We ran HSE06 on SbGa3Se4Te2 (space group Cm) (+0.8% uniaxial strain along [100]) and found that its calculated Eg is 1.38 eV.

When VMnCoPd (space group Pmmm) is calculated with mBEEF (remark: doubtful), the density of states within about 0.2 eV of the Fermi energy is 0.504 states/eV per atom, the Fermi velocity averaged over the Fermi surface is 3.651 10⁵ m/s, the spin polarization ratio near the Fermi energy is -79.79 % and the largest local spin magnetic moment μ_spin is 3.383 μB.

When ReCoSe4 (space group Cmmm) is calculated with PBEsol+DMFT, the highest long-lived on-site d-electron moment in the paramagnetic (PM) phase is 0.253 μB, the highest instantaneous on-site magnetic moment of the d electrons is 1.350 μB and the m*/m_band is 1.138.

When VTiN2 (space group R-3m) (+1.2% uniaxial strain along [11-20]) is calculated with PBEsol, the density of states within about 0.2 eV of the Fermi energy is 0.535 states/eV per atom, the Fermi velocity averaged over the Fermi surface is 4.725 10⁵ m/s, the energy relative to the unstrained structure is 1.823 meV/atom and the σ (uniaxial, tension positive) is 5.446 GPa.

When Co2Ta (Fd-3m) at ambient pressure is measured, the volume is 12.59 Å³/atom (diffraction). When Co2Ta (space group Fd-3m) (at 12 GPa) is calculated with MACE-MPA-0 (machine-learned potential), the atomic volume is 12.2 Å³ per atom.

When C5FeO5 (space group C2/c) (+2.4% biaxial strain in the (100) plane, other dimensions held) is calculated with rVV10, the average electron effective mass is 4.92 m₀.

We ran HSE06 on CoRu3TaTi3 (space group P4mm) and found that its calculated Eg is 0.00 eV.

When AuBaP (space group P-6m2) (+0.5% uniaxial strain along [0001]) is calculated with SevenNet-0 (machine-learned potential), the atomic volume is 26.6 Å³ per atom.

When Pb4MgSSe4 (space group I4/m) (+0.5% biaxial strain in the (001) plane) is calculated with PBEsol, the calculated Eg is 0.67 eV.

We ran PBEsol on PtCo2FeN (space group P4/mmm) (+1% biaxial strain in the (001) plane) (remark: doubtful) and found that its magneto-crystalline anisotropy energy per atom (positive values indicate an easy axis) is -0.038 meV/atom and its magnetocrystalline anisotropy energy density (positive for an easy axis) is -0.570 MJ/m³.

When AlCr2Zr2C3 (space group P63/mmc) is calculated with PBEsol+DMFT, the highest long-lived on-site d-electron moment in the paramagnetic (PM) phase is 1.181 μB, the highest instantaneous on-site magnetic moment of the d electrons is 2.228 μB and the m*/m_band is 2.283.

When AgK5O2Se (space group P4/mmm) is calculated with PBEsol (remark: doubtful), the direction-averaged hole mass mh (harmonic mean) is 2.033 m₀.